DFT results

| Crystal | Symmetry | System | experiment | Functional | Result |
|---|---|---|---|---|---|
| willemite (zinc silicate) | - | Mn_{Si} defect | - | the study of a defect (r2SCAN, along one configuration coordinate) | defect emission linewidth (FWHM) at room temperature 0.68 eV; Huang–Rhys parameter S of the defect center 15.5 |
| calcium metaniobate | Pbcn, no. 60 | - | - | DD-r2SCANH with spin-orbit coupling | excess of the smallest direct bandgap over the fundamental bandgap at the DD-r2SCANH level 0.08 eV |
| Ti3AsN | Cmcm, no. 63 | - | - | DFT (PBEsol) | volume 12.9 Å³/atom |
| Cu2InGaTe4 | I-4 | - | - | derived from HSE06, and from the study of doping limits (r2SCAN, against HSE06's band edges) | separation of the n-type and p-type Fermi-level pinning energies 1.08 eV |
| SnPt7Sb2 | I4/mmm, no. 139 | - | - | r2SCAN meta-GGA | γ (most stable face and termination) 0.12 J m-2; work function ϕ of the energetically favoured termination of the easiest-to-form crystal face 4.42 eV |
| Sn2Mg6Sr | P4/mmm, no. 123 | - | - | r2SCAN meta-GGA | volume 25.8 Å³/atom |
| Sc3LaSe6 | P21/m, no. 11 | (1 0 -1) surface | - | r2SCAN+rVV10 | surface energy γ 0.77 J m-2 |
| Ir2MoTi3 | Cmmm, no. 65 | - | - | r2SCAN meta-GGA | magnetization M 0.00 μB per atom |
| Ni4Zr2HfSb4 | I-42m, no. 121 | - | - | r2SCAN meta-GGA | magnetization M 0.00 μB per atom |
| TbCoSc6I12 | R-3 | - | - | r2SCAN+rVV10 | bulk modulus B0 22 GPa |
| hafnium lead carbide MAX phase | - | - | - | r2SCAN meta-GGA | calculated band gap 0.00 eV |
| barium calcium tungstate | I4/m, no. 87 | - | volume = 14.76 Å³/atom (diffraction) | r2SCAN meta-GGA | volume 14.8 Å³/atom |
| RuB | P-6m2 | (21-31) surface | - | r2SCAN meta-GGA | surface energy γ 3.05 J m-2 |
| Zr2AsTe2 | R-3m, no. 166 | - | - | vdW-DF3-opt2 | volume 25.6 Å³/atom |
| Hf2Ba3O7 | I4/mmm, no. 139 | - | - | r2SCAN+rVV10, without spin-orbit coupling, averaged at 300 K, over all directions | mean hole effective mass mh* 2.46 m_0 |
| VMgCuO4 | Cmcm, no. 63 | element: V | - | PBEsol+U+V (U and V by linear response) | maximum local magnetic moment (PBEsol+U+V) 0.00 μ_B |
| AgBC4N4 | P-43m | - | - | HSE06 hybrid DFT | magnetization M 0.00 μB per atom |
| Aurivillius-phase SrBi2Ta2O9 | Cmc21 | - | - | r2SCAN meta-GGA | E_f -2.60 eV per atom |
| ZrHfAs | Pnma, no. 62 | - | - | r2SCAN meta-GGA | volume 19.6 Å³/atom |
| diindium pentatelluride | C2/m, no. 12 | - | - | HSE06 hybrid DFT | calculated smallest valence-to-conduction band separation at the same k-point 1.59 eV |
| Mg3BaO4 | Pm-3m, no. 221 | - | - | r2SCAN meta-GGA | magnetization M 0.00 μB per atom |
| Mg3Li2Si2 | R3m, no. 160 | - | - | Slack's formula on r2SCAN+rVV10's elastic constants | phonon thermal conductivity at room temperature (Slack model) 26.5 W/(m K) |
| AgPd6Ta | P4/mmm, no. 123 | (1 1 3) surface | - | r2SCAN meta-GGA | WF 4.76 eV |
| TaSnNa3Si3O12 | Cc, no. 9 | - | - | HSE06 hybrid DFT | calculated smallest valence-to-conduction band separation at the same k-point 5.73 eV |